Calculated properties

According to GGA-PBE, TaSiCSn in No. 25 (-0.5% uniaxial strain along [001]) has a largest Ta–ligand distance in the first coordination shell of 3.110 Å.
At the PET-OMAD-S (machine-learned potential) level, CaCsIBr₂ in No. 123 shows a lowest optical-branch frequency at the BZ center (negative for an imaginary mode) of -26.03 cm^-1.
According to GGA-PBE, V₃Hf₂Ge in No. 194 has a net magnetic moment μ of 0.00 μB per atom.
At the GGA-PBEsol level, Mn₄LiNaS₈ in No. 216 (at 5 GPa) (remark: doubtful) shows a density of states within about 0.4 eV of the Fermi energy of 0.452 states/eV per atom and a spin polarization near the Fermi level of -89.41 %.
According to GGA-PBEsol, CaSrTa2O6 in P4/mmm has an elastic stiffness coefficient c33 of 420.9 GPa, an elastic stiffness coefficient c44 of 35.15 GPa, a ν_VRH of 0.342, a speed of sound (longitudinal, polycrystalline) of 6.227 km/s, a transverse sound velocity vt of the polycrystalline aggregate of 3.051 km/s and a Debye temperature from elastic constants of 436.1 K.
At the GGA-PBE level, HfTiCN in No. 160 (+1.5% uniaxial strain along [0001]) shows a density of states within about 0.2 eV of the Fermi energy of 0.314 states/eV per atom, an average electron speed at the Fermi level of 6.414 10⁵ m/s, a strain energy per atom of 3.315 meV/atom and a uniaxial stress (tension positive) of 6.360 GPa.
According to GGA-PBE, HgCsSb in No. 194 has a volume per atom of 42.4 Å³/atom.
At the EAM (force field) level, Cu₂Co₈TaTi in No. 160 shows a volume per atom of 12.5 Å³/atom.
At the GGA-PBEsol level, AlGa₂PAs₂ in No. 119 shows a conduction-band effective mass of 0.08 m₀.
According to r²SCAN, C40 TaGe₂ (-0.5% uniaxial strain along [0001]) has a mean strain normal to the load axis of 0.096 %.
In the lab, unstrained ZrN (Fm-3m) shows a volume of 11.99 Å³/atom (diffraction). According to PW91, ZrN in No. 194 (-3% uniaxial strain along [1-100]) has a volume per atom of 12.0 Å³/atom.
According to PET-OMat-S (machine-learned potential), Ru₂CaSrO₆ in No. 121 (at 12 GPa) has a volume per atom of 11.3 Å³/atom.
According to r²SCAN, ZrGeSi₂O₈ in No. 5 has a formation enthalpy of -2.80 eV atom⁻¹.
According to LDA, PbSi₃C₂Ge₂ in No. 156 (remark: doubtful: it includes the strain energy of another functional's geometry) has a formation enthalpy of 0.23 eV atom⁻¹.
According to GGA-PBEsol, Ti₂CaSrO₆ in No. 63 (-1.5% biaxial strain in the (010) plane) has a volume per atom of 11.3 Å³/atom.
Experiment gives BaTiO3 (Pm-3m) a volume of 12.89 Å³/atom (diffraction). According to GGA-PBEsol, cubic BaTiO3 in Pm-3m has a volume per atom of 12.6 Å³/atom.